Calculated properties

## Li2Ba4OF8 (P4/mmm, no. 123)
DFT-r2SCAN results
mass per unit volume: 4.85 g/cc
formation energy ΔE_cp relative to the most competing phases: 76 meV/atom
E_coh: 5.08 eV/atom

## BeSi2CN2 (Cmc21, no. 36), start: r²SCAN
G0W0@r2SCAN results
minimum direct gap from r²SCAN-based G₀W₀: 4.59 eV
minimum direct gap minus fundamental gap from G0W0 on top of r2SCAN: 0.00 eV

## Cu3O2(O2) (P-1, no. 2)
r2SCAN+U+rVV10 results
mass per unit volume: 6.25 g/cc

## Zn4Se3Cl2 (Pmn21, no. 31)
DFT-HSE06 results
calculated E_g: 2.8 eV

## MoO3 (P63, no. 173)
DFT-r2SCAN results
volume: 15 A^3/atom
lab value: MoO3 (Pnma): volume 12.69 Å³/atom (diffraction)

## TlUVO6 (P21/c)
DFT-r2SCAN results
bulk modulus: 40 GPa

## Ba10CuB5N12 (P42/mnm, no. 136), neutral barium monovacancy, barium-rich environment
DFT-r2SCAN results
defect formation energy: 2.4 eV

## KBaVO4 (Pnma, no. 62)
PBE0 results
formation enthalpy: -2.8 eV/atom

## CsAlO(TeO3) (Cmc21, no. 36), (010) surface plane
DFT-r2SCAN results
γ_surf: 0.2 J/m²

## RuC2O2I2 (P-1, no. 2)
r2SCAN+rVV10 results
bulk modulus: 12 GPa

## Ca2TiO4 (P21/c)
DFT-r2SCAN results
mass per unit volume: 3.37 g/cc
formation energy ΔE_cp relative to the most competing phases: 54 meV/atom
E_coh: 6.22 eV/atom

## Sc3CSe2 (P-3m1, no. 164)
DFT-r2SCAN results
formation enthalpy: -1.5 eV/atom